bcc molybdenum, uniaxial strain ε = -2.4% along [001] by hybrid DFT (HSE06) -> DOS near E_F (about ±0.2 eV) 0.430 states/eV per atom, average electron speed at the Fermi level 10.18 10⁵ m/s
Ir4CuNi3 [Fmm2] by DFT (r2SCAN) -> unit-cell parameter a 5.337 Å, unit-cell parameter b 8.599 Å, unit-cell edge length c 8.879 Å, ρ_calc 16.44 g/cc, average nearest-neighbour interatomic distance 2.568 Å
ordered Sn0.75Ge0.25O2 [Immm], -2.4% (001) biaxial strain, out-of-plane dimension fixed by hybrid DFT (HSE06) -> average nearest-neighbour interatomic distance 1.922 Å, shortest O–neighbor distance in the first coordination shell 1.888 Å, longest O bond length in the first coordination shell 2.064 Å
In3Al2GaN5P [Cm] by PET-OMat-S (machine-learned potential) -> θ_D^el 434.3 K
Ag2GeS3 [Cc], -3% (001) biaxial strain by DFT (PBEsol) -> V/N 20.9 Å^3/atom [experimental value: unstrained Ag2GeS3 (Cmc21): volume = 22.06 Å³/atom (diffraction)]
CoO [P63mc] by r2SCAN+SOC (remark: not the ground state) -> net spin moment 1.49 μB per atom
Ag5CoAl4 [P4/mmm] by DFT (PBEsol) -> net spin moment 0.13 μB per atom
La2WO6 [Pmn21], -2.25% biaxial strain in the (001) plane by DFT (r2SCAN) -> effective mass of electrons 1.48 m_e
ordered Sc0.25In0.25Al0.5N [C2/m] by AM05 -> calculated band gap 1.89 eV
Ti5Co [Cmmm] by DFT-LDA -> formation energy per atom -0.15 eV per atom
Cu2CdO4 [I41/a], +1.5% (001) biaxial strain by hybrid DFT (HSE06) (remark: doubtful: two programs disagree under PBEsol) -> calculated band gap 1.75 eV
Cs2TeBr6 [Fm-3m], on the lattice of Cs2TeI6 by DFT (PBEsol) -> B_0 2 GPa
HfMn3Zn8 [P3m1] by DFT (PBEsol) -> DOS near E_F (about ±0.4 eV) 0.629 states/eV per atom, spin polarization near E_F -61.27 %, highest spin moment of any atom 3.592 μB
K2PdS2 [Cmc21] by DFT (PBEsol) -> V/N 24.3 Å^3/atom
Ag2CuPS4 [C2] by MACE-MPA-0 (machine-learned potential) -> V/N 20.4 Å^3/atom
CrPt2In [P4/mmm] by v2-sregTM -> net spin moment 0.00 μB per atom
KAg2PO4 [I-42m] by RPA@r2SCAN -> formation energy per atom -1.63 eV per atom
MnCl2 [Cmc21] by PBEsol+DMFT -> calculated band gap 5.54 eV
Pd9AgBi2 [P4/mmm], under 6 GPa by DFT (r2SCAN) -> DOS near E_F (about ±0.4 eV) 0.578 states/eV per atom
Cd4Zn2S3Te3 [P3m1] by hybrid DFT (HSE06) -> V/N 28.1 Å^3/atom
NiAs-type MgTe [P63/mmc], +4.5% biaxial strain in the (0001) plane by hybrid DFT (HSE06) -> unit-cell parameter a 4.385 Å, unit-cell edge length c 6.664 Å, ρ_calc 4.547 g/cc, average nearest-neighbour interatomic distance 3.030 Å, shortest Te–neighbor distance in the first coordination shell 3.030 Å, longest Te bond length in the first coordination shell 3.030 Å [experimental value: unstrained MgTe (wurtzite, P63mc): density = 3.85 g/cm³]
Ta5Cr4Mo [P4/mmm] by PET-OMat-S (machine-learned potential) -> softest optical mode frequency at q = 0 (negative if unstable) 40.61 cm⁻¹
Zn3Pb5S8 [Pm] by DFT (r2SCAN) -> effective mass of electrons 0.41 m_e
BeK2F4 [I-42m] by SCAN -> V/N 16.9 Å^3/atom [experimental value: BeK2F4 (Pnma): volume = 14.41 Å³/atom (diffraction)]
NiB4 [R-3m], -0.8% (0001) biaxial strain by PBEsol+DMFT -> largest local d moment surviving at long times in the paramagnet 0.003 μB, maximum equal-time d-shell moment 1.049 μB, quasiparticle mass enhancement 1.059
RhCo3Ag [R3m] by DFT (r2SCAN) -> formation energy per atom 0.20 eV per atom
TiRh7 [Fm-3m] by r2SCAN+SOC (remark: doubtful: the k-mesh, or the interpolation on it, may be too coarse) -> DOS near E_F (about ±0.2 eV) 0.845 states/eV per atom
Nb2V2Cr6CoNi [P2/m] by hybrid DFT (HSE06) -> V/N 12.5 Å^3/atom
FeC4O4 [Ibam], +2% uniaxial strain along [100] by MS-PBEl -> harmonic average of the effective mass of holes over crystal directions 3.422 m_e
HfZr2Pt4Bi4 [I-42m] by PET-OMAD-S (machine-learned potential) -> B_0 104 GPa
Ge5C7 [Cm], -2.4% biaxial strain in the (001) plane by DFT (r2SCAN) -> DOS near E_F (about ±0.4 eV) 0.181 states/eV per atom, average in-plane stress (tensile positive) -8.754 GPa
AgZnIn2 [R-3m] by DFT-LDA (remark: doubtful: it includes the strain energy of another functional's geometry) -> formation energy per atom 0.10 eV per atom